- K₂BrI (P4/mmm), strained +2.25% in shear between [100] and [001]: HSE06@PBE calculated smallest direct gap 4.238 eV
- CdMnSe2 (C2/m), -0.5% biaxial strain in the (010) plane: PET-OMat-S (machine-learned potential) energy relative to the unstrained cell 0.303 meV/atom, mean in-plane stress, positive in tension -0.451 GPa
- β-Li₃PO₄ (Pmn2₁), (100) biaxial strain, ε = +1.5%: HSE06@PBE calculated band gap 7.57 eV [lab value: unstrained Li3PO4 (γ, Pnma): band gap = 8.0 eV (single crystal)]
- Ba3BPO7 (P63mc), +1.5% uniaxial strain along [0001]: DFT (r2SCAN) lattice constant a 5.503 Å, lattice constant c 14.92 Å, density 4.802 g/cm³, mean distance to the nearest neighbour 1.781 Å, shortest distance from O to its first shell of neighbours 1.391 Å, longest distance from O to its first shell of neighbours 1.542 Å [lab value: unstrained Ba3BPO7 (hexagonal, P63mc): density = 4.883 g/cm³ (calculated from X-ray cell); unstrained Ba3BPO7 (P63mc): a = 5.49, c = 14.755 Å]
- NaScHf₂O₆ (Pmm2), P = 3 GPa: PET-MAD-S 1.6 (machine-learned potential) volume 13.3 Å³ per atom
- Ti₃Se₄ (C2/m), strained +1.5% in shear between [001] and [010]: vdW-DF-cx net moment 0.13 μB per atom
- SnSi₄C₅ (R3m): PBE+D3 calculated band gap 1.11 eV
- Na6NI3 (Fm-3m): DFT-PBEsol density 2.954 g/cm³, mean distance to the nearest neighbour 2.653 Å, lattice constant a 10.62 Å, mean distance from the Na site to its first shell of neighbours 2.279 Å
- InGa2AlSe4 (P3m1), -1% biaxial strain in the (0001) plane: PBE+D3(BJ) (remark: doubtful) mean electron mass 0.49 electron masses
- WSeTe (Cm), -1.6% biaxial strain in the (001) plane: rVV10 hole mass (harmonic mean over directions) 1.198 m_e, energy relative to the unstrained cell 4.296 meV/atom, mean in-plane stress, positive in tension -1.877 GPa
- SrCaZr₂O₆ (P4/mmm): DFT-PBE (remark: doubtful: it includes the strain energy of another functional's geometry) energy of formation -3.37 eV per atom
- LaAlO3 (Imma), at 9 GPa: DFT (LDA) volume 10.1 Å³ per atom [lab value: LaAlO3 (Pm-3m) at ambient pressure: volume = 11.11 Å³/atom (diffraction)]
- Ca₅Fe₂Ge₂ (Pbam): DFT-PBE largest spin moment on one atom 2.250 μB
- Sn3V2S2Se8 (P3m1): DFT (r2SCAN) net moment 0.15 μB per atom
- BiAsS₃, two-dimensional crystal: PBE+D3(BJ) ionization potential 5.81 eV
- NiAs-type MoN, P = 5 GPa: optB86b-vdW density of states within about 0.2 eV of the Fermi level 0.471 states/eV per atom, mean Fermi velocity 6.909 10⁵ m/s
- nantokite (CuCl): PBE+D3(BJ) (remark: without LO-TO splitting) top optical phonon 165 cm⁻¹ [lab value: highest zone-centre phonon = 173 cm⁻¹ (single crystal, 80 K, Raman)]
- FeB-type MnB (Pnma), +1.5% biaxial strain in the (001) plane: SevenNet-0 (machine-learned potential) volume 8.5 Å³ per atom [lab value: unstrained MnB (Pnma): volume = 8.59 Å³/atom (300 K, diffraction)]
- Nb: DFT (r2SCAN) volume 17.9 Å³ per atom [lab value: volume = 17.98 Å³/atom (diffraction)]
- WMoTe₄, two-dimensional crystal, both in-plane lattice constants changed by +1.2%: HSE03 electron affinity 3.66 eV
- Au: DFT-PBE density of states within about 0.2 eV of the Fermi level 0.292 states/eV per atom, mean Fermi velocity 13.30 10⁵ m/s, shear modulus (Hill average) 19.64 GPa, Young's modulus (Hill average) 56.28 GPa, elastic constant C11 154.2 GPa, elastic constant C12 131.3 GPa [lab value: shear modulus = 27.5 GPa, Young's modulus = 78.5 GPa (300 K), C11 = 192.5 GPa (fcc, single crystal, 300 K), C12 = 157 GPa (fcc)]
- InBNSb (Cm), P = 1 GPa: PBE+D3(BJ) volume 17.6 Å³ per atom
- Fe6AlSbN2 (I-42m), on the lattice of Fe6AlAsN2: DFT-PBE (remark: doubtful: the cell's symmetry or starting geometry may have kept it from a lower structure) density of states within about 0.2 eV of the Fermi level 0.742 states/eV per atom, spin polarisation near the Fermi level 20.73 %, largest spin moment on one atom 1.227 μB
- W₃Mo₅N₈ (Cm), uniaxial [001] strain of +1.5%: DFT-PBE volume 10.3 Å³ per atom
- Li₂O (Fm-3m), (111) biaxial strain, ε = -0.8%: GW (G0W0 from PBE) calculated band gap 7.31 eV [lab value: unstrained Li2O (Fm-3m): band gap = 8.0 eV (single crystal)]
- WMoSe4 (P-6m2), +1.2% biaxial strain in the (0001) plane: GFN1-xTB (tight binding) calculated smallest direct gap 1.171 eV [lab value: unstrained WMoSe4 (alloy, P63/mmc): smallest direct gap = 1.6 eV (80 K, reflectance)]
- NiVTe₄ (P2₁/m), +2.4% strain along the [010] axis, no transverse cell relaxation: DFT-PBEsol mean distance to the nearest neighbour 2.570 Å, shortest distance from Te to its first shell of neighbours 2.540 Å, longest distance from Te to its first shell of neighbours 2.720 Å
- ZrTi₃O₈ (C2/m), (001) biaxial strain, ε = +1%: PET-MAD-S 1.6 (machine-learned potential) energy relative to the unstrained cell 2.079 meV/atom, mean in-plane stress, positive in tension 3.094 GPa
- WSSe (P-6m2), (0001) biaxial strain, ε = -1%: PBE+D3(BJ) lattice constant a 3.183 Å, lattice constant c 12.51 Å, density 8.921 g/cm³, mean distance to the nearest neighbour 2.467 Å, shortest distance from S to its first shell of neighbours 2.414 Å, longest distance from S to its first shell of neighbours 2.414 Å
- Sn₂ZrTiO₆ (R3m): DFT-PBE (remark: doubtful: it includes the strain energy of another functional's geometry) energy of formation -2.36 eV per atom
- CeRhIn5 (P4/mmm), -3.6% biaxial strain in the (001) plane: DFT-PBEsol net moment 0.11 μB per atom
- cubic SrSnO₃: vdW-DF-cx volume 13.7 Å³ per atom [lab value: SrSnO3 (Pnma): volume = 13.13 Å³/atom (diffraction)]